Within revPBE, zircon-type yttrium orthoarsenate is found to have a ΔEf of -2.2 eV/atom.
Na2Te [Fm-3m] was studied in PET-OMat (a learned potential that was trained on PBE), at its own relaxed structure and not DFT's, where its V/N equals 33 Å³/atom. Experiment gives Na2Te (Fm-3m) a volume of 32.60 Å³/atom (diffraction).
cubic boron monoarsenide was studied in vdW-DF-cx, where its modulus of elasticity in shear (isotropic) equals 126 GPa, its E_iso equals 290 GPa, its ν_iso equals 0.145, its elastic stiffness constant C11 equals 271 GPa, its elastic stiffness constant C12 equals 68.8 GPa and its elastic stiffness constant C13 equals 68.8 GPa. As measured, it has a shear modulus of 128 GPa (zincblende, single crystal, averaged), a Young's modulus of 388 GPa (cubic, single crystal), a Poisson's ratio of 0.22 (cubic), a C11 of 291 GPa (single crystal, 295 K, picosecond interferometry) and a C12 of 79.5 GPa (zinc blende, single crystal, from C11 and literature bulk modulus).
intermetallic Li₃Al₂ [R3̄m, no. 166] was studied in DFT (LDA), where its V/N equals 15 Å³/atom.
Within HSE06+D3, dilead trioxide (Pb₂O₃) [P2₁/c, no. 14] is found to have a calculated minimum direct band gap of 2.31 eV.
Within optB86b-vdW, B2 FeTi is found to have a spin moment of titanium of 0.00 μB and a spin moment of iron of 0.00 μB.
Within vdW-DF-cx, ThMn12-type titanium dodecaberyllide is found to have a bulk modulus K of 122 GPa. In experiments on it, the bulk modulus is 117 GPa (D2b).
Cs₂PdSe₈ (cesium palladium selenide) [I4₁/acd, no. 142] was studied in RPBE, where its calculated Eg equals 1.3 eV.
Within HSE06 with spin-orbit coupling, BaLa2In2S7 [Pbam] (on the r2SCAN structure) is found to have a calculated Eg of 2.2 eV.
Within r2SCAN0, RhGa3 [P42/mnm] is found to have a V/N of 17 Å³/atom. In experiments on RhGa3 (Cmc21), the volume is 15.56 Å³/atom (diffraction).
Within SCAN, HoIr2 [Fd-3m] is found to have a unit cell dimension a of 7.444 angstrom. Measurements on it find a = 7.49 Å (C15 Cu2Mg type).
CsTmCdTe3 [Cmcm] was studied in DFT-PBEsol, where its V/N equals 36 Å³/atom. In the lab, it shows a volume of 36.54 Å³/atom (293 K, diffraction).
Heusler SnTiNi₂ was studied in optB88-vdW, where its ΔEf equals -0.4 eV/atom. In the lab, SnTiNi2 (Fm-3m) shows a formation enthalpy of -0.485 eV/atom (298 K, direct reaction calorimetry).
mercury thioindate thiospinel was studied in revPBE+D3, where its V/N equals 23 Å³/atom. In experiments on HgIn2S4 (Fd-3m), the volume is 22.57 Å³/atom (diffraction).
cubic Laves phase Rh₂Y (on the r2SCAN structure) was studied in RPA, where its ΔEf equals -0.7 eV/atom. Experiment gives it a formation enthalpy of -196 kJ/mol (by direct-synthesis calorimetry).
tetragonal pentamolybdenum trisilicide was studied in DFT-r2SCAN, where its E_coh equals 5.67 eV/atom.